DFT results

Within hybrid DFT (HSE06), trigonal scandium(III) fluoride in P-3m1, trigonal is found to have a theoretical least direct gap of 8.23 eV. monoclinic Bi3AgTe4Br2 in C2/m, monoclinic was studied in r2SCAN+rVV10, where its magnetic moment equals 0.0 μB per atom. Tl3TmTeSe5 in Cm was studied in hybrid DFT (HSE06) (remark: 4f levels left out), where its theoretical band gap equals 0.8 eV. orthorhombic potassium pentafluoroantimonate in Cmcm, orthorhombic was studied in r2SCAN+rVV10, where its magnetic moment equals 0.0 μB per atom. Within hybrid DFT (HSE06), CuMnSI in I212121 is found to have a theoretical least direct gap of 2.71 eV and a density of 4.52 g/cm³. cubic CoSeS in P2_13, cubic was studied in DFT (PBE), where its volume equals 15 Å³ per atom. Al2SbAsO6 in R3 was studied in rev-vdW-DF2, where its formation energy equals -2.3 eV per atom. Within DFT (r2SCAN), cubic AlPt3 in Pm-3m, cubic is found to have a magnetic moment of 0.0 μB per atom. Within DFT (r2SCAN), LiCaFeF6 in P42/m (remark: the magnetic order is undecided) is found to have a magnetic moment of 0.6 μB per atom. Within DFT (r2SCAN), orthorhombic Sc3B2N4 in Immm, orthorhombic is found to have a volume of 10 Å³ per atom. rhombohedral Mg3CaCs4F12 in R-3m, rhombohedral was studied in hybrid DFT (HSE06), where its theoretical least direct gap equals 9.22 eV. Within hybrid DFT (HSE06), luzonite Cu3AsS4 is found to have a theoretical band gap of 0.7 eV. Experiment gives it a band gap of 1.2 eV. Within r2SCAN+U, monoclinic FeP2O6 in C2/c, monoclinic is found to have a density of 3.37 g/cm³ and an energy above competing phases of -35 meV/atom. CeCo2P2 in P4/nmm was studied in DFT (r2SCAN) (remark: the magnetic order is undecided), where its largest atomic moment equals 0.98 μB, its magnetisation equals 0.00 T, its size of the spin polarisation at Fermi level equals 0.0 % and its lead of parallel spins over the best other order equals -2 meV per magnetic atom. Within DFT (r2SCAN), orthorhombic sodium iridate in Immm, orthorhombic is found to have a formation energy of -1.3 eV per atom. Within r2SCAN+rVV10 with independent particles and HSE06's gap, at long wavelengths, monoclinic NbSe2Cl2 in C2/m, monoclinic (gap: HSE06, wavelength: 589, thickness: 500) is found to have a long-wave refractive index by independent particles of 2.60 and a long-wave birefringence by independent particles of 0.227. Within r2SCAN+D4, triclinic GeAsH3Br4 in P1, triclinic is found to have a formation energy of -0.3 eV per atom. Within DFT (r2SCAN), BeSiO3 in P4122 is found to have an electronic permittivity by r2SCAN of 2.37. orthorhombic Mn2Ba2O5 in Cmcm, orthorhombic was studied in r2SCAN+U, where its formation energy equals -2.5 eV per atom. Within DFT (PBE), cubic Ti7N8 in Fm-3m, cubic is found to have a formation energy of -1.6 eV per atom. cubic perovskite barium zirconium oxide was studied in r2SCAN+rVV10, where its magnetic moment equals 0.0 μB per atom. orthorhombic Ni2La2SbP in Pmmn, orthorhombic was studied in DFT (PBE), where its formation energy equals -1.0 eV per atom. AgInPo2 in I-42d was studied in hybrid DFT (HSE06), where its magnetic moment equals 0.0 μB per atom. RaPtBi in P-6m2 was studied in r2SCAN+rVV10, where its magnetic moment equals 0.0 μB per atom. monoclinic Au2PbO2 in C2/c, monoclinic was studied in r2SCAN+rVV10, where its theoretical band gap equals 0.9 eV. orthorhombic Li2SiS3 in Cmc2_1, orthorhombic was studied in DD-r2SCANH, where its theoretical band gap equals 5.0 eV. Within DFT (r2SCAN), cubic Fe4Ni3YO12 in Im-3, cubic is found to have a theoretical band gap of 0.0 eV. Within HSEsol, orthorhombic Cs4Sb2Br3Cl9 in Cmm2, orthorhombic is found to have a magnetic moment of 0.0 μB per atom. tetragonal MnRbSe2 in I-4m2, tetragonal was studied in DFT (r2SCAN), where its density equals 4.36 g/cm³, its energy above competing phases equals 132 meV/atom, its cohesive energy equals 3.23 eV/atom and its states at Fermi level equals 0.43 per eV per atom. Within r2SCAN+U+rVV10, orthorhombic MnCaBr4 in Fdd2, orthorhombic is found to have a magnetic moment of 0.0 μB per atom. The (0 0 1) facet of tetragonal Ta4YC5 in I4/m, tetragonal was studied in DFT (r2SCAN), where its surface energy equals 1.3 J/m². tetragonal Al2BaSi2 in I4/mmm, tetragonal was studied in DFT (r2SCAN), where its density equals 3.68 g/cm³, its cohesive energy equals 3.95 eV/atom and its states at Fermi level equals 0.294 per eV per atom.